Ag2HgSiSe2Te2 in Cm, Cm atomic arrangement with 50% mixed pairs | GGA-PBEsol | calculated VBM–CBM gap 0.00 eV
Ti2Co4GaAl in P4/mmm | LDA | calculated VBM–CBM gap 0.00 eV
2H-LiTaS2 | HSE06@PBE | calculated VBM–CBM gap 1.09 eV
BiS2 in C2/m | evGW0@r2SCAN | calculated VBM–CBM gap 1.59 eV; vs measured: band gap 1.1 eV (monoclinic high-pressure phase, powder, UV-Vis-NIR spectroscopy)
Nb2MoWSe8 in Pm | rev-vdW-DF2 | calculated VBM–CBM gap 0.00 eV
SrMnTeO6 in P312 | HSE | calculated VBM–CBM gap 4.02 eV
MoS2 in P42/mnm | HSE | calculated VBM–CBM gap 0.00 eV
CuNiO2 in I4122 | HISS | calculated VBM–CBM gap 0.00 eV; vs measured: CuNiO2 (phase not stated): band gap 2.4 eV (sol-gel film, grain size 115 nm)
NbMoSe5 in P21/m | HSE12s | calculated VBM–CBM gap 0.00 eV
Sr2CdGeN in P21/m, on the lattice of Sr2ZnGeN | HSE12s | calculated VBM–CBM gap 0.00 eV
Ba2Si3O8 in P21, ε_biax = -0.75% in the (001) plane | HSE | calculated VBM–CBM gap 6.31 eV
Ta3Co in Cmcm, constrained to the Ta3Rh lattice | HSE | calculated VBM–CBM gap 0.00 eV
AsOF in Cc, ε_biax = +2% in the (100) plane | DD-r2SCANH | calculated VBM–CBM gap 7.56 eV
SmSF in P4/nmm, 8 GPa | HSE (remark: doubtful) | calculated VBM–CBM gap 1.07 eV; vs measured: SmSF (P4/nmm) at ambient pressure: band gap 2.53 eV (optical absorption edge)
Pt5Al3 in Pbam | HSE | calculated VBM–CBM gap 0.00 eV
KCrOsO6 in P312 | HSE | calculated VBM–CBM gap 0.69 eV
SmCoSi in P4/nmm, 3 GPa | r²SCAN | calculated VBM–CBM gap 0.00 eV
β-cristobalite SiO2 in I-42d, sheared by +6.75% between the [100] and [001] axes | LDA | calculated VBM–CBM gap 5.45 eV; vs measured: unstrained SiO2 (phase not stated): band gap 8.8 eV
MgPb3S3Se in R3m | HSE | calculated VBM–CBM gap 0.72 eV
BeZn2Se2Te in P3m1 | LDA | calculated VBM–CBM gap 0.52 eV
GeSb4Se7 in P-3m1, uniaxial [1-100] strain of +1.5%, laterally clamped | HSE | calculated VBM–CBM gap 0.40 eV
C6H2F4 in P21/c, 8 GPa | r2SCAN+D3(BJ) | calculated VBM–CBM gap 3.75 eV
K2InBiI6 in R3 | vdW-DF-C09 | calculated VBM–CBM gap 1.38 eV
C2H10N2O5 in P21212, ε_biax = +1.6% in the (100) plane | RS-DDH | calculated VBM–CBM gap 7.55 eV
CoNi3Si8 in Cmmm, biaxially strained by +2.25% in the (010) plane, cell otherwise fixed | GGA-PBEsol | calculated VBM–CBM gap 0.00 eV
SrCu3Ge4O12 in Im-3 | r²SCAN | calculated VBM–CBM gap 1.82 eV
Nb2Pd3Ag in P4mm | HSE | calculated VBM–CBM gap 0.00 eV
LaAlF6 in Fm-3m, -1% uniaxial deformation along [110] | DD-RSH-CAM | calculated VBM–CBM gap 14.08 eV
Mg2SnS2Te in P3m1 | GGA-PBEsol | calculated VBM–CBM gap 0.44 eV
IrNiCu2 in C2/m, biaxially strained by +2% in the (100) plane, cell otherwise fixed | HSE12s+SOC | calculated VBM–CBM gap 0.00 eV
NiO in R-3m, +1.5% uniaxial deformation along [1-100] | PBEsol+SOC | calculated VBM–CBM gap 0.68 eV; vs measured: unstrained NiO (R-3m): band gap 4.0 eV (powder, O K-edge x-ray emission and absorption)
Ti2WP2 in P4/mbm | PBEsol+DMFT | calculated VBM–CBM gap 0.00 eV